Calculated properties

1. trigonal ZnBe2N2 (P-3m1): HSE06 volume 8.3 Å³/atom
2. monoclinic MgSO4·H2O (C2/c): PBE volume 10.4 Å³/atom [expt.: volume = 9.85 Å³/atom (193 K, diffraction)]
3. tetragonal YMgSn (I4/mmm): r2SCAN volume 25.6 Å³/atom
4. monoclinic Ba3Mn3O7 (C2/c): r2SCAN volume 14.6 Å³/atom
5. Si2H5O(OH) (P21): HSE06 computed least direct gap 7.05 eV
6. Sr2PdH4 (Cmc21): HSE06 computed band gap 2.13 eV
7. tetragonal NiV2N2 (I4/mmm), no spin: r2SCAN volume 9.4 Å³/atom
8. orthorhombic PbMn2O4 (Ama2): r²SCAN+U+rVV10 density 7.33 g/cm³, energy above competing phases 48 meV/atom
9. monoclinic Cs2CoO3 (C2): r²SCAN+U density 4.21 g/cm³, energy above competing phases 90 meV/atom
10. triclinic Li7Fe4O12 (P1): r²SCAN+U density 3.81 g/cm³, energy above competing phases 52 meV/atom
11. monoclinic Ta2NiTe3 (C2/m): r²SCAN+rVV10 formation energy -0.38 eV/atom
12. (HClO)(IClO) (P21): HSE06 computed least direct gap 2.24 eV
13. trigonal MnFe2SnS6 (P-3m1): r2SCAN largest atomic moment 4.00 μB, magnetisation 0.00 T, lead of parallel spins over the best other order -352.4 meV per magnetic atom
14. orthorhombic CsCuO2 (Cmcm): HSE06 computed band gap 3.07 eV
15. LiSnS2 (R-3m): r2SCAN density 4.05 g/cm³, energy above competing phases 97 meV/atom, cohesive energy 3.50 eV/atom, states at Fermi level 0.35 per eV per atom
16. rhombohedral LaFe3(BO3)4 (R32): r²SCAN+U magnetic moment 0.00 μB/atom